| crystal | space group | system | measured | functional | result |
|---|---|---|---|---|---|
| ZnCuPd2 | P4/mmm | no spin | - | r2SCAN | density ρ 10.50 g/cm3; atomisation energy per atom 3.80 eV per atom; Fermi-level density of states 0.177 per eV per atom |
| AgTlSe | Pnma | - | formation enthalpy = -74.3 kJ/mol (298 K, EMF) | HSEsol | formation energy from the elements -0.29 eV per atom |
| Ti4NiBN4 | P4/nmm | - | - | r2SCAN | V/N 9.4 Å³/atom |
| InCl | P4/nmm | - | - | r2SCAN+rVV10 | calculated smallest direct bandgap minus fundamental bandgap of an isolated layer 0.03 eV; isolated-layer ionization energy IE (work function if metallic) 5.56 eV; work function difference ΔΦ between the two faces of a free-standing layer 0.00 eV; calculated band gap increase from bulk to freestanding monolayer 1.48 eV; areal magnetization of an isolated monolayer 0 μB per nm² |
| CdHf | Pm-3m | - | - | r2SCAN | formation energy from the elements 0.04 eV per atom |
| SnLi2Br6 | R-3 | - | - | r2SCAN+rVV10 | density ρ 4.24 g/cm3; energy relative to competing phases -26 meV atom⁻¹; atomisation energy per atom 2.93 eV per atom |
| Fe3Ti2Sb2 | R3m | no spin | - | r2SCAN+rVV10 | shear elastic modulus 109 GPa; Young's modulus E 274 GPa |
| Mn4Sr4O11 | Amm2 | - | - | r2SCAN | V/N 12.4 Å³/atom |
| Sr2FeWO6 | P4cc | - | Sr2FeWO6 (P21/c): volume = 12.57 Å³/atom (diffraction) | r2SCAN+U | V/N 12.9 Å³/atom |
| Cd2Fe(CN)6 | P-31m | - | - | r2SCAN | formation energy from the elements 0.15 eV per atom |
| FePbSb2Te5 | P42/m | - | - | r2SCAN+rVV10 | density ρ 6.43 g/cm3; energy relative to competing phases 123 meV atom⁻¹; atomisation energy per atom 2.98 eV per atom; Fermi-level density of states 0.17 per eV per atom |
| Ag2Se | Pnma | - | - | r2SCAN+rVV10 | shear elastic modulus 16 GPa; Young's modulus E 46 GPa |
| Lu2GeO5 | C2/c | start: r²SCAN | - | G0W0 from r2SCAN | r2SCAN-based G0W0 direct–fundamental gap difference 0.00 eV |
| Tl3AgO2F4 | Pmc21 | - | - | r2SCAN | formation energy from the elements -1.39 eV per atom |
| Rb2FeO3 | C2/c | - | - | r2SCAN+U | density ρ 4.49 g/cm3 |
| Ti2Co3Na4O10 | P-1 | - | - | r2SCAN+U | maximum local magnetic moment 0.90 Bohr magnetons; magnetization 0.06 T; lowest energy among non-FM spin configurations, referenced to FM 1 meV per magnetic atom |
| CsRuO3 | P63/mmc | - | - | r2SCAN+rVV10 | maximum local magnetic moment 1.19 Bohr magnetons; magnetization 0.00 T; lowest energy among non-FM spin configurations, referenced to FM -240 meV per magnetic atom |
| Fe2Li5H13 | R-3 | - | - | PBE | V/N 6.8 Å³/atom |
| Pt5La | P6/mmm | - | - | r2SCAN | density ρ 16.40 g/cm3; Fermi-level density of states 0.68 per eV per atom |
| CrLi2O3 | C2/m | - | - | r2SCANh | r²SCANh bandgap Eg 1.84 eV; difference between the direct and fundamental band gaps (r2SCANh) 0.04 eV |
| BaSb2O4 | Pbcn | - | - | a learned potential, harmonic, on a structure that the potential relaxed and DFT didn't | lowest zone-center optical phonon frequency (MLIP, imaginary shown as negative) -24 cm⁻¹; highest Γ-point phonon frequency without LO-TO splitting (machine-learning potential) 666 cm⁻¹; lowest cell-doubling zone-boundary phonon frequency (MLIP, imaginary modes shown as negative) 8 cm⁻¹; frequency of the most unstable phonon mode with a machine-learned interatomic potential (negative, or 0 if all modes are stable) -24 cm⁻¹; highest phonon frequency from a machine-learned interatomic potential 674 cm⁻¹ |
| SnPtI6 | R-3 | - | - | r2SCAN | ε_elec from r2SCAN 13.64 |
| EuCuSeF | P4/nmm | - | volume = 18.14 Å³/atom (diffraction) | r2SCAN | V/N 17.7 Å³/atom |
| NaMoSi2O6 | P-1 | - | - | r2SCAN | V/N 11.1 Å³/atom |